Calculated properties

formula  space group  case  experiment  functional  result
B2 RuGa  -  -  -  MACE-MPA-0 (machine-learned potential)  longitudinal sound speed in the polycrystalline material 5.494 km s⁻¹; transverse sound velocity v$_t$ of the polycrystalline aggregate 2.934 km s⁻¹; Debye temperature derived from elastic moduli 404.6 K
Zr$_4$CN$_3$  Pm$\bar{3}$m, cubic  -  -  GGA-PBEsol  total EPC strength λ 0.549; electron mean free path at 300 K 7.074 nm
C15 ZrMo2  Fd-3m  -  -  r²SCAN  softest optical mode frequency at q = 0 (negative if unstable) 171.6 1/cm; total EPC strength λ 0.293; electron mean free path at 300 K 9.797 nm
cubic BAs  -  -  band gap = 1.82 eV (cubic (zinc blende), single crystal, 300 K, UV-visible absorption)  HSE06@PBE  calculated band gap 1.84 eV
InAuPdSn  P3m1, trigonal  -  -  DFT-LDA  average DOS within approximately ±0.2 eV of the Fermi level 0.478 states/eV per atom; mean Fermi velocity ⟨v$_F$⟩ 8.242 10⁵ m/s
β-AgI  P6$_3$mc, hexagonal  pressurized to 1 GPa  AgI (wurtzite, P63mc) at ambient pressure: band gap = 2.8 eV (300 K)  DFT-LDA  calculated band gap 1.08 eV
D022 VAl$_3$  -  -  -  TPSS  average DOS within approximately ±0.2 eV of the Fermi level 0.183 states/eV per atom; mean Fermi velocity ⟨v$_F$⟩ 2.158 10⁵ m/s
Mg$_3$Sb$_2$  C2/m, monoclinic  -  Mg3Sb2 (α, P-3m1): density = 4.088 g/cm³  GGA-PBEsol  a-axis lattice constant 7.878 angstrom; unit cell dimension b 4.562 angstrom; lattice constant c 7.185 angstrom; mass density 4.070 g/cm³; mean NN distance 2.875 angstrom; average distance between Sb and its 7 nearest neighbours 2.951 angstrom